revTPSS run on NbWMo2S8 (Pmm2), neutral W interstitial, 24-atom cell, from the pure elements (remark: doubtful: it includes the strain energy of another functional's geometry) finished: E_form = 1.47 eV
LDA run on W2Ta2GeSi7 (Imm2, #44), neutral Vac_{Si} center (site 4 of 7), calculated in a cell of 24 atoms finished: D(E) averaged from about 0.4 eV below to about 0.4 eV above E_F = 0.382 states/eV per atom
r²SCAN+SOC run on CuInO2 (P3m1), (11-20) surface, 3.4 Å film finished: E_vac − E_CBM = 4.04 eV
PET-MAD-S 1.6 (machine-learned potential) run on HfWS2Te2 (P-6m2, #187), Cl_{Te} center, 1 out of 8 (remark: doubtful: it includes the strain energy of another functional's geometry) finished: substitution energy = -2.54 eV
PBEsol+D3 run on SiP, neutral Si_{P} center (site 1 of 3) in a sheet, calculated in a cell of 36 atoms finished: total spin magnetic moment of the cell = 1 μ_B, highest spin moment of any atom = 0.576 μ_B
r²SCAN+D3(BJ) run on WTaS2Te2 (Cm, #8), isolated sheet, 2 ML (remark: doubtful) finished: work function φ = 5.65 eV
PBEsol+D3(BJ) run on 4H-SnS2 finished: theoretical smallest valence-to-conduction band gap at the same k-point = 1.400 eV [observed: SnS2 (CdI2 type, P-3m1): smallest direct gap = 2.88 eV (single crystal, forbidden direct transitions, optical absorption)]
LDA run on SiGe3O8 (Immm, #71) finished: formation energy = -2.35 eV atom⁻¹
GGA-PBEsol run on Zn3Hg3SeTe5 (P3m1, #156), neutral Vac_{Te} center (site 4 of 5), calculated in a cell of 36 atoms finished: theoretical E_gap (HOMO-LUMO) = 0.000 eV
MACE-MPA-0 (machine-learned potential) run on PtNiGeSi (P21/m), (010) surface, 3.6 Å film finished: E_surf = 1.01 J/m²
LDA run on HgCdSeTe (Pmm2, #25), neutral Te_{Hg} center, 32-atom simulation cell, with respect to the elemental phases finished: E_form = 1.92 eV
GGA-PBE run on NbHfN2(0 1 0) slab (C2/m, #12), film thickness 6.1 Å finished: D(E) averaged from about 0.2 eV below to about 0.2 eV above E_F = 0.577 states/eV per atom
GGA-PBE run on Y3AlIn2N6 (P3m1) finished: conduction-band effective mass = 0.19 m_e
PBE+D3(BJ) run on HfSSe (P3m1, #156) finished: mean atomic volume = 22.9 Å³ per atom
PBE+D3(BJ) run on WNbS4 (Cm, #8), isolated sheet, number of layers: 1 finished: energy of cleavage = 0.59 J/m²
PBE+D3(BJ) run on Zn3Cd2MgO6 (C2, #5) finished: theoretical widest band gap in the vicinity of the Fermi level = 0.550 eV, theoretical E_gap (HOMO-LUMO) = 0.550 eV
PET-OMat-S (machine-learned potential) run on WMoGeSi3 (P4mm), In substituting for Ge, 1 in 4 finished: substitution energy = 1.47 eV
r²SCAN run on tetragonal LaC2 (I4/mmm, #139), neutral Vac_{La} center, calculated in a cell of 24 atoms finished: D(E) averaged from about 0.4 eV below to about 0.4 eV above E_F = 0.260 states/eV per atom
EAM (force field) run on TaTi(0 1 0) slab (Cmmm, #65), film thickness 11.5 Å finished: E_surf = 1.65 J/m²
HSE06@PBE run on HfGeO4 (I41/a), (001) surface, 10.4 Å film finished: theoretical smallest valence-to-conduction band gap at the same k-point = 5.824 eV
GGA-PBE run on Ti2SiSn(1 0 0) slab (Pmn2_1, #31), film thickness 3.8 Å finished: mean distance to the closest neighbouring atom = 2.626 Å, vertical distance between the film's topmost and bottommost nuclei = 3.277 Å, shortest interatomic distance = 2.580 Å
WC run on SrNaAs (P-62m, #189) finished: theoretical smallest valence-to-conduction band gap at the same k-point = 0.930 eV
GGA-PBEsol run on beta-HgCu2I4 finished: mean atomic volume = 32.5 Å³ per atom [observed: volume = 32.45 Å³/atom (diffraction)]
GGA-PBE run on Zn2HgCd2S5 (Cm, #8), Se_{S} center (site 2 of 5), 1 out of 15 finished: a = 7.046 Å, unit-cell parameter b = 4.069 Å, c lattice constant = 16.95 Å, ⟨d⟩ from the doped site to its 4 NNs = 2.570 Å, ΔV/V (per-atom volumes) = 0.939 %
GGA-PBE run on MnSr2O4(0 0 1) slab (I4/mmm, #139), film thickness 18.8 Å (remark: not the ground state) finished: mean distance to the closest neighbouring atom = 2.108 Å, vertical distance between the film's topmost and bottommost nuclei = 16.45 Å, shortest interatomic distance = 1.918 Å
PBE0 run on pre-perovskite TiPbO3 (I4/m, #87), Ge_{Pb} center, 1 out of 8 finished: theoretical widest band gap in the vicinity of the Fermi level = 3.847 eV, theoretical E_gap (HOMO-LUMO) = 3.847 eV
MACE-MPA-0 (machine-learned potential) run on Sn4La (Cmcm, #63) finished: Debye temperature from elastic constants = 181.6 K
HSE06@PBE run on wurtzite GaN finished: theoretical widest band gap in the vicinity of the Fermi level = 2.945 eV, theoretical E_gap (HOMO-LUMO) = 2.945 eV [observed: band gap = 3.4 eV (2H)]
LDA run on Mo4S3Se3Te2 (Pm, #6), neutral Vac_{Se} center (site 1 of 3), 24-atom simulation cell, with respect to the elemental phases (remark: doubtful: it includes the strain energy of another functional's geometry) finished: E_form = 3.05 eV
GGA-PBEsol run on LaTiSi2 (Pmn21) finished: mean atomic volume = 19.2 Å³ per atom
rVV10 run on PbPt, thin (10-10)-oriented layer, ≈11 Å thick, Pb → Bi substitution at the outermost Pb sites (remark: doubtful: the k-mesh, or the interpolation on it, may be too coarse) finished: D(E) averaged from about 0.2 eV below to about 0.2 eV above E_F = 0.535 states/eV per atom
GGA-PBE run on Sc3AlN4 (I4/mmm), neutral Sc-on-Al antisite, 32-atom cell finished: average displacement of first-nearest-neighbor atoms away from the defect site = 0.062 Å, largest displacement magnitude among host-lattice atoms = 0.093 Å